{"compound": "CdZn5Se2Te4", "space_group": "P3m1", "method": "evGW0@r²SCAN", "computed band gap [eV]": 1.5}
{"compound": "Fe2NiSi", "space_group": "P4/mmm", "experimental value": "Fe2NiSi (inverse Heusler, Hg2CuTi type, F-43m): saturation moment per atom = 1.025 μB (SQUID magnetometry)", "method": "DFT-r2SCAN", "net spin moment [Bohr magnetons per atom]": 1.3}
{"compound": "TiMo3Se5Te3", "space_group": "Cm", "system": "biaxially strained by +0.75% in the (100) plane", "method": "OFR2", "density of electronic states g(E) within roughly 0.4 eV on either side of the Fermi level [states/eV per atom]": 0.396}
{"compound": "ordered In0.5Al0.5P0.5As0.5", "space_group": "P3m1", "system": "uniaxial [1-100] strain of +1.5%", "method": "DFT-PBEsol", "average volume per atom [Å3/atom]": 24}